compound, space group, system, method, result, measured
low-temperature argyrodite Ag9GaSe6, -, -, r2SCAN+rVV10, ΔEf -0.22 eV/atom, "Ag9GaSe6 (phase not stated): formation enthalpy -413.1 kJ/mol (298 K, EMF)"
Hf3Al(10-10) surface, "P63/mmc, No. 194", -, r²SCAN, surface energy per unit area 2.11 J m⁻², -
YMg2Ga4, "Immm, No. 71", -, r²SCAN, shear modulus 43 GPa; elastic modulus 106 GPa, -
WCr2, "I4/mmm, No. 139", -, r²SCAN, K0 184 GPa, -
Ti2NbSn, "Cmcm, No. 63", B_i, r²SCAN, Eb of one added B atom 0.32 eV; volume change on inserting one B atom 10.2 Å3; change in total magnetic moment of the cell on adding one B atom 0.00 μ_B, -
LiNb3O8, "P21/c, No. 14", -, HSE06, computed lowest direct bandgap 4.78 eV; D_calc 5.00 g cm⁻³; signed distance to the hull of all other phases (positive above) -2 meV/atom, "band gap 3.71 eV (powder, diffuse reflectance)"
ZnInAlO4, "R3m, No. 160", -, r²SCAN, magnetic moment per atom 0.00 μB per atom, -
Na3GeTaSi3O12, Ia-3, -, HSE06, ΔEf -2.53 eV/atom, -
Pb15MnS48, "P1, No. 1", -, r2SCAN+rVV10, largest site-resolved magnetic moment 3.49 μ_B; volume magnetization μ0M 0.00 T; FM stabilisation energy against the most favourable competing order -4 meV per magnetic atom, -
scheelite-type KIO4, -, -, r²SCAN, K0 26 GPa, -
MnCo3B4, "Pm, No. 6", -, "r2SCAN, for its lowest face", surface energy 2.04 J m⁻²; electron work function 5.12 eV, -
MnAl2, P4/mmm, -, r²SCAN, cell volume per atom 15.3 Å3/atom, -
ZnSnO2, "C2/m, No. 12", -, "the study of doping limits (r2SCAN, against HSE06's band edges)", p-type pinning energy relative to the VBM 0.69 eV, -
Ba2LaPd9, "R-3m, No. 166", -, r²SCAN, shear modulus 32 GPa; elastic modulus 87 GPa, -
Cu3Au-type ZrIr3(211) surface, -, -, r²SCAN, surface energy per unit area 2.95 J m⁻², -
Mg3Au2Sn, "P-3m1, No. 164", "neutral V_Mg, at the Mg-rich extreme", r²SCAN, ΔEf 0.78 eV, -
CrB-type NdGa, -, -, r2SCAN+rVV10, equilibrium crystal shape (ECS) elongation 1.04; Wulff shape flatness 1.31; fraction of the Wulff shape covered by the predominant {hkl} family 43 %; weighted surface energy γ̄ (Wulff shape) 1.05 J m⁻²; E_form (5 nm NP) -0.474 eV/atom; sphericity (Wulff construction) 0.89, -
ordered GeTe0.5Se0.5, "Pm, No. 6", -, r2SCANh, computed bandgap energy 0.65 eV, -
TiNb2Mo, F-43m, -, r²SCAN, cell volume per atom 16.9 Å3/atom, -
double perovskite Sr2ZnMoO6, "I4/m, No. 87", -, "HSE06 with spin-orbit coupling where it matters, over all directions", average electron effective mass 1.78 m0, -
RbTlO, "C2/m, No. 12", -, optB86b-vdW, ΔEf -1.06 eV/atom, -
Gd4Mo4O11, "Pbam, No. 55", -, r²SCAN, shear modulus 72 GPa; elastic modulus 191 GPa, -
Ba11Bi9O30, "P-1, No. 2", -, r²SCAN, cell volume per atom 16.8 Å3/atom, -
Te3SeO8, "P-1, No. 2", -, r2SCAN+rVV10, ΔEf -1.06 eV/atom, -